Calculated properties

At the r2SCAN+rVV10 level, MgIn2S4 (Imma) shows a net magnetization of 0.00 μB per atom.
According to r²SCAN, Sc₅Sb₄Se (Immm, #71) has a net magnetization of 0.00 μB per atom.
At the r2SCANh level, MgZn₃O₄ (Cm, #8) shows a net magnetization of 0.00 μB per atom.
At the r²SCAN level, the (113̄) face of double perovskite Sr₂CaWO₆ (P2₁/c, #14) shows a surface energy per unit area of 1.16 J/m².
According to r²SCAN, Sm₂Pt₃Ga₅ (Ibam, #72) has a calculated density of 11.03 g cm⁻³, a formation energy ΔEcp relative to the most competing phases of -30 meV/atom and an electronic density of states at the Fermi level N(EF) of 0.43 per eV per atom.
At the r²SCAN level, Mg₄VO₅ (I4/m, #87) (remark: without scattering by spins) shows a κph,a (300 K, r2SCAN BTE) of 32.92 W/mK, a κ_lat,b (300 K, BTE, r2SCAN) of 32.92 W/mK, a lattice thermal conductivity κL in the c direction at room temperature from the phonon BTE with the r2SCAN functional of 34.42 W/mK, a κL (avg., isotopically pure, 300 K, r2SCAN-BTE) of 35.21 W/mK and a LTC in the direction of easiest heat flow at room temperature from the phonon Boltzmann equation at the r2SCAN level of 34.42 W/mK.
According to r²SCAN, the (112̄1) face of Fe2P-type Pt₂Ge has a surface energy per unit area of 1.22 J/m².
According to HSE, CdGaON (Pca2₁, #29) has a calculated minimum direct band gap of 1.67 eV, a calculated density of 6.56 g cm⁻³ and a formation energy ΔEcp relative to the most competing phases of 114 meV/atom.
According to r²SCAN, Nb4W5 (I4/mmm) has a calculated density of 14.25 g cm⁻³ and an electronic density of states at the Fermi level N(EF) of 0.533 per eV per atom.
At the r²SCAN level, the (112) surface of Ti6ON2 (Pnnm) shows a surface energy per unit area of 2.47 J/m².
Experimentally, FeCo (Pm-3m) has a volume of 11.66 Å³/atom (diffraction). According to r²SCAN, FeCo (Fd3̄m, #227) has a volume of 11.3 Å3/atom.
At the r2SCAN+U level, YVO₄ (I4₁/amd, #141) shows a net magnetization of 0.00 μB per atom.